Crystal & Space group & Case & Functional & Result & measured \\
\hline
gamma-Sn₃N₄ & - & neutral N self-interstitial, supercell size: 28 atoms & PBEsol & calculated widest gap near the Fermi level 0.355 eV; calculated gap between filled and empty levels 0.000 eV & undoped Sn3N4 (γ, spinel, Fd-3m): band gap 1.6 eV (direct, approximate) \\
PdSn₄ & Ccce & - & PBEsol & energy of formation -0.30 eV per atom & formation enthalpy -135 kJ/mol, or -0.2798 eV/atom \\
SnSi₂ & P3̄m1 & - & PBE & lattice constant a 4.149 Å; lattice constant c 10.16 Å; density 3.835 g/cm³; mean distance to the nearest neighbour 2.434 Å; shortest distance between two atoms other than H 2.364 Å & - \\
Cd₂SeTe & P4̄m2 & As on the Se site, sublattice concentration 1/8 & PET-OMat-S (machine-learned potential) & substitution energy 1.48 eV & - \\